Calculated properties

Formula	Symmetry	System	Theory	Remark	Result	lab value
PtCo3Si4	R3	-	GFN1-xTB (tight binding)	-	bulk modulus 147 GPa	-
MoWO6	C2/m	-	r²SCAN	doubtful	orientationally averaged effective hole mass (harmonic average) 1.845 m_0; energy relative to the Cmm2 phase (form 1) 58.42 meV atom⁻¹	-
Bi2Pb2Te5	Cm	-	AM05	doubtful: the gap is so narrow that the bands may be crossed or inverted	calculated Eg (direct) 0.148 eV	-
raspite (WPbO4)	P21/c	+0.5% uniaxial strain along [100]	HSE06	-	calculated energy gap 3.65 eV	unstrained WPbO4 (P21/c): optical gap 3.75 eV (6 K, exciton band from reflectance with Kramers-Kronig analysis)